Computed values

Crystal, Symmetry, System, Method, Remark, Result, measured
cobalt tantalate (CoTa2O6), P4_2/mnm, -, HSEsol, -, calculated band gap 3.78 eV, "band gap = 3.22 eV (trirutile, powder, UV-Vis diffuse reflectance)"
antiferroelectric potassium cyanide, -, -, optB88-vdW, "in the model cell's axes, which needn't be the real crystal's", elastic constant C11 29.6 GPa; elastic constant C12 3.1 GPa; elastic constant C13 23.2 GPa; elastic constant C33 44.2 GPa; elastic constant C44 2.6 GPa; elastic constant C66 4.0 GPa, -
SmAlO3, Pnma, -, r2SCAN+D3, -, static permittivity 18.9, static permittivity = 19
trinickel tetrasulfide (Ni3S4), Fd-3m, -, r2SCAN0, -, lattice constant a 9.689 Å, a = 9.46 Å (cubic)
orthorhombic lanthanum gallate, -, -, revPBE, -, isotropic shear modulus 71.7 GPa; isotropic Young's modulus 185 GPa; isotropic Poisson's ratio 0.287; elastic constant C11 206 GPa; elastic constant C12 96.5 GPa; elastic constant C13 93.6 GPa, -
chalcopyrite cadmium germanium phosphide, I-42d, -, rVV10, -, energy of formation -0.11 eV/atom, formation enthalpy = -0.252 eV/atom
Ti5Ge3, P63/mcm, -, LAK, -, volume 16.4 Å³/atom, volume = 16.06 Å³/atom (diffraction)
Sn2Ta2O7, Fd-3m, -, vdW-DF-cx, -, energy of formation -2.31 eV/atom, -
Li2ZrF6, P-31m, -, r2SCAN+rVV10, -, calculated least direct gap 7.57 eV, -
CePt2, Fd-3m, -, revPBE, -, spin moment of Ce 0.83 μB, -
LiSrBO3, P2_1/c, -, BLYP, -, energy of formation -2.81 eV/atom, -
Bi2Ge3O9, P6_3/m, -, HSEsol, -, lattice constant a 6.943 Å; lattice constant c 9.860 Å, "a = 7.006, c = 9.786 Å (diffraction)"
sodium trititanate (Na2Ti3O7), P2_1/m, -, GGA-PBEsol, -, lattice constant a 8.550 Å; lattice constant b 3.783 Å; lattice constant c 9.105 Å; cell angle β 101.73 degrees, -
hexagonal Laves phase TaFe2, -, -, PBE+D3, -, lattice constant a 4.719 Å; lattice constant c 7.784 Å, "a = 4.827, c = 7.838 Å (C14, 298 K)"
Mg2Pb, Fm-3m, -, optB88-vdW, -, longitudinal speed of sound 3.64 km/s; transverse speed of sound 2.18 km/s; Debye temperature 238 K, Debye temperature = 274 K
Ni31Si12, P321, -, PBE0, -, isotropic shear modulus 63.3 GPa; isotropic Young's modulus 173 GPa; isotropic Poisson's ratio 0.368; elastic constant C11 316 GPa; elastic constant C12 183 GPa; elastic constant C13 170 GPa, Ni31Si12 (P321): Young's modulus = 177 GPa (average in polycrystalline thin film)
rutile titanium dioxide, -, -, LAK, -, energy of formation -3.35 eV/atom, "formation enthalpy = -945 kJ/mol, or -3.26 eV/atom (rutile, 298 K)"
PrH2, Fm-3m, -, revPBE, -, volume 14.6 Å³/atom, volume = 13.99 Å³/atom (diffraction)
xenotime YPO4, I41/amd, on the r2SCAN structure, HISS, -, calculated least direct gap 9.06 eV, "optical gap = 8.55 eV (powder, 7 K, exciton peak in VUV luminescence excitation spectrum)"
Pb2VO2(SeO3)2Cl, P21, on the r2SCAN structure, an optimally tuned hybrid with spin-orbit coupling, -, calculated least direct gap 3.19 eV, -
NaV2O5, Pmmn, -, r2SCAN+D3, -, calculated band gap 0.89 eV, "optical gap = 0.9 eV (single crystal, 300 K, ellipsometry)"
K4Si23, Pm-3n, -, BEEF-vdW, -, lattice constant a 10.338 Å, a = 10.3 Å (single crystal)
Tl2BiP2S7, C2/c, -, HSE, -, volume 27.7 Å³/atom, "volume = 25.30 Å³/atom (175 K, diffraction)"
CaSnO3, Pnma, -, r2SCAN0, -, isotropic shear modulus 97.4 GPa; isotropic Young's modulus 248 GPa; isotropic Poisson's ratio 0.273; elastic constant C11 329 GPa; elastic constant C12 112 GPa; elastic constant C13 132 GPa, "shear modulus = 88 GPa (powder, ultrasonic interferometry)"